{"compound": "Cd2Pb3S3Se2", "space_group": "Imm2", "method": "PET-OMAD-S (machine-learned potential)", "remark": "without LO-TO splitting", "maximum zone-center phonon frequency (no LO-TO splitting) [cm-1]": 247}
{"compound": "beta-silicon nitride", "system": "+3.38% shear strain between [0001] and [1-100]", "method": "r2SCAN", "static k value": 7.7, "observed": "unstrained Si3N4 (β, P63/m): static permittivity = 7.9 (ceramic, 298 K)"}
{"compound": "potassium lead hafnium telluride K2PbHfTe4", "space_group": "P2/m, No. 10", "method": "SevenNet-0 (machine-learned potential)", "ΔHf [eV atom⁻¹]": -0.88}
{"compound": "Nb-Rh-Zn compound NbRh2Zn", "space_group": "I4/mmm, No. 139", "method": "PET-OMAD-S (machine-learned potential)", "remark": "without LO-TO splitting", "maximum zone-center phonon frequency (no LO-TO splitting) [cm-1]": 214}
{"compound": "CaFe2I6", "space_group": "C2/m", "method": "r2SCAN", "remark": "doubtful: it includes the strain energy of another functional's geometry", "ΔHf [eV atom⁻¹]": -0.97}
{"compound": "In2PSb", "space_group": "C2/m, No. 12", "method": "HSE12s", "near-Fermi-level density of states (DOS, window half-width ≈ 0.2 eV) [states/eV per atom]": 0.397, "Fermi-surface average of vF [10⁵ m/s]": 8.679}
{"compound": "Mg2Be3S2Se3", "space_group": "R3m, No. 160", "method": "PET-OMAD-S (machine-learned potential)", "compression modulus [GPa]": 65}
{"compound": "Hf-Ti-Pt compound Hf2TiPt9", "space_group": "P-3m1, No. 164", "system": "-0.75% biaxial strain in the (0001) plane", "method": "r2SCAN", "out-of-plane strain normal to (0001) [%]": 0.542}
{"compound": "Pt-Pd-Al compound PtPd2Al", "space_group": "I4/mcm, No. 140", "method": "rVV10+SOC", "remark": "doubtful: it includes the strain energy of another functional's geometry", "ΔHf [eV atom⁻¹]": -0.59}
{"compound": "zinc zirconium oxide Zn2ZrO4", "space_group": "Imma, No. 74", "method": "PBEsol", "mean atomic volume [A^3/atom]": 11.8}
{"compound": "cadmium magnesium telluride Cd3Mg2Te5", "space_group": "R3m, No. 160", "method": "r2SCAN+rVV10", "theoretical lowest direct band-gap energy E_dir [eV]": 1.612, "observed": "Cd0.6Mg0.4Te (alloy, F-43m): band gap = 2.35 eV (film, 5 K)"}
{"compound": "Ga2Al2P3Sb", "space_group": "Amm2, No. 38", "method": "PBEsol", "ΔHf [eV atom⁻¹]": -0.34}
{"compound": "Ba-Cd-Pt-Ga compound BaCdPt2Ga", "space_group": "I-4m2, No. 119", "method": "AM05", "near-Fermi-level density of states (DOS, window half-width ≈ 0.2 eV) [states/eV per atom]": 0.478}
{"compound": "α-cristobalite silica", "method": "EV93", "theoretical band gap Eg [eV]": 5.91, "observed": "SiO2 (phase not stated): band gap = 9.0 eV (indirect)"}
{"compound": "calcium trisulfide (CaS3)", "space_group": "Aea2, No. 41", "method": "BLYP", "remark": "doubtful: it includes the strain energy of another functional's geometry", "ΔHf [eV atom⁻¹]": -0.96}
{"compound": "cesium rubidium magnesium selenide CsRbMgSe2", "space_group": "I-4m2, No. 119", "method": "PET-OMAD-S (machine-learned potential)", "mean atomic volume [A^3/atom]": 36.1}
{"compound": "Ti-Pt-Al compound Ti6PtAl2", "space_group": "P-62m, No. 189", "method": "PBEsol", "ΔHf [eV atom⁻¹]": -0.42}
{"compound": "ThCr2Si2-type SrCo2Si2", "space_group": "I4/mmm, No. 139", "system": "+1% biaxial strain in the (001) plane", "method": "r2SCAN", "out-of-plane strain normal to (001) [%]": -1.370}
{"compound": "Ag-Au-Al compound AgAu2Al", "space_group": "P63/mmc, No. 194", "method": "HSE06", "remark": "without LO-TO splitting", "maximum zone-center phonon frequency (no LO-TO splitting) [cm-1]": 260}
{"compound": "Ru2Pt3", "space_group": "R-3m", "system": "+2.4% biaxial strain in the (0001) plane, other dimensions held", "method": "HSE06", "theoretical band gap Eg [eV]": 0.00}
{"compound": "stannite-type copper cadmium tin sulfide", "system": "+3.6% uniaxial strain along [100], other dimensions held", "method": "r2SCAN", "remark": "without LO-TO splitting", "maximum zone-center phonon frequency (no LO-TO splitting) [cm-1]": 329}
{"compound": "Ti-Co-Cu-Ga compound TiCoCuGa", "space_group": "F-43m, No. 216", "system": "at 4 GPa", "method": "r2SCAN", "remark": "without LO-TO splitting", "maximum zone-center phonon frequency (no LO-TO splitting) [cm-1]": 277}
{"compound": "MoP2", "space_group": "C2/m", "method": "PBEsol", "lowest optical-branch frequency at the BZ center (negative for an imaginary mode) [cm-1]": 185.9}
{"compound": "magnesium cadmium telluride MgCd3Te4", "space_group": "C2/m, No. 12", "method": "OFR2", "mean atomic volume [A^3/atom]": 26.9}
{"compound": "Sc-Ir-Co-Al compound ScIrCoAl", "space_group": "F-43m, No. 216", "method": "LDA", "mean atomic volume [A^3/atom]": 13.5}
{"compound": "B4P2AsSb", "space_group": "P3m1, No. 156", "method": "WC", "lowest optical-branch frequency at the BZ center (negative for an imaginary mode) [cm-1]": 89.22}
{"compound": "gold tin antimonide Au2SnSb", "space_group": "R-3m, No. 166", "method": "MACE-MPA-0 (machine-learned potential)", "remark": "without LO-TO splitting", "maximum zone-center phonon frequency (no LO-TO splitting) [cm-1]": 94}
{"compound": "Sb2Se3S", "space_group": "Cm, No. 8", "method": "r2SCAN+D3(BJ)", "conduction-band effective mass [m₀]": 0.27}
{"compound": "cesium sodium lithium fluoride Cs2Na3LiF6", "space_group": "C2, No. 5", "method": "PBEsol", "lowest optical-branch frequency at the BZ center (negative for an imaginary mode) [cm-1]": 27.50, "mean clamped-ion dielectric constant": 2.218, "mean long-wavelength refractive index": 1.489}
{"compound": "NbNi3", "space_group": "Fmmm", "method": "PET-OMAD-S (machine-learned potential)", "single-crystal elastic constant C44 [GPa]": 122.5, "maximum phonon frequency at Γ (simulation cell) [cm-1]": 260.9, "isotropic Poisson ratio (VRH)": 0.298, "longitudinal wave speed cL in a polycrystal [km/s]": 6.048, "shear sound speed (polycrystalline) [km/s]": 3.243, "elastic-constant Debye temperature TD [K]": 472.2}
{"compound": "NbPtGa", "space_group": "F-43m", "system": "+1% uniaxial strain along [001]", "method": "PBEsol on HSE06 bands+SOC", "directionally averaged hole mobility at 300 K [cm²/Vs]": 1144, "μh along the stress axis at 300 K [cm²/Vs]": 730.5, "300 K mobility of holes averaged over directions perpendicular to the stress [cm²/Vs]": 1351}
{"compound": "lanthanum thallium sulfide LaTlS2", "space_group": "R3m, No. 160", "method": "HSE06", "density [g cm⁻³]": 5.689, "average nearest-neighbor distance ⟨dNN⟩ [Å]": 2.965, "cell parameter a [Å]": 4.259, "c-axis lattice parameter [Å]": 22.71, "⟨d⟩ from the Tl site to its 7 NNs [Å]": 3.420}